DFT results

Crystal  Space group  experimental value  Functional  Remark  Magnetic moment [μB per atom]
Cr9 K2 Pt1 S16  P-1, no. 2  -  r2SCAN meta-GGA  -  0.00
Ce1 Cs2 I6 K1  I4/m, no. 87  -  r2SCAN+U  the magnetic order is undecided  0.10
Hf2AlC MAX phase  -  -  r2SCAN meta-GGA  -  0.00
Ag1 P1 Sr1  P-6m2, no. 187  -  HSEsol  -  0.00
Pd1 Sc1 Y1  Pnma, no. 62  -  r2SCAN meta-GGA  -  0.00
Sb4 Ta5  I4/m, no. 87  -  DFT (PBE)  -  0.00
Al3 I3 La8 Ni5  P-6m2, no. 187  -  r2SCAN meta-GGA  -  0.01
Cu1 Gd2 K1 Mo4 O16  C2/c, no. 15  -  r2SCAN meta-GGA  the magnetic order is undecided  0.00
Cs7Mn2F11  Cmmm  -  r2SCAN+U  -  0.00
Ba1 Cs4 O12 U3  I-4m2, no. 119  -  r2SCAN meta-GGA  -  0.00
Cd8Mn5I26  P-1  -  r2SCAN+rVV10  the magnetic order is undecided  0.13
H4 Mn1 Na1 O4  P-1, no. 2  -  r2SCAN+U+rVV10  the magnetic order is undecided  0.40
Cd1 Cl6 Cs2 Pt1  I4/mmm, no. 139  -  r2SCAN meta-GGA  -  0.00
WFe4CoAl4  P4/m  -  r2SCAN meta-GGA  -  0.00
Au1 I1 Te2  Pmma, no. 51  -  r2SCAN+D3  -  0.00
F2 Mo1 O2  Fmm2, no. 42  -  r2SCAN meta-GGA  -  0.00
N1 Nd1  Fm-3m, no. 225  saturation moment per atom 1.55 μB (NaCl type, 0 K)  r2SCAN meta-GGA  4f moments left out  0.00
perovskite YTiO3  -  saturation moment per atom 0.166 μB (single crystal)  r2SCAN+U+rVV10  -  0.20
K3 O7 Os2  I4/mmm, no. 139  -  r2SCAN meta-GGA  -  0.00
ν-DyBO3  P-1, no. 2  -  DFT (PBE)  4f moments left out  0.00
MgSnP2  P-4m2  -  r2SCANh  -  0.00
C2 Co3 Sc1  P6/mmm, no. 191  -  r2SCAN meta-GGA  -  0.00
Ag1 In1 Te4 Zn2  I-4, no. 82  -  r2SCAN+rVV10  -  0.00
F5 H4 K1  I41/a, no. 88  -  DFT (PBE)  -  0.00
AlCl2F  C2/m  -  optB86b-vdW  -  0.00
Fe1 Ni1 Sb2 Zr2  I-42d, no. 122  -  r2SCAN+rVV10  -  0.00
hexagonal K2MnF6  -  -  DFT (PBE)  -  0.00
Ca2 H7 La1  P3m1, no. 156  -  r2SCAN meta-GGA  -  0.00
Ba1 Bi1 F6 Rb1  P3, no. 143  -  HSE06 hybrid DFT  -  0.00
CaFe2O4-type SrIn2O4  -  -  r2SCANh  -  0.00
Cs1 Pb1  C2/c, no. 15  -  DFT (PBE)  -  0.00
Be11CAs6  R3  -  r2SCAN+rVV10  -  0.00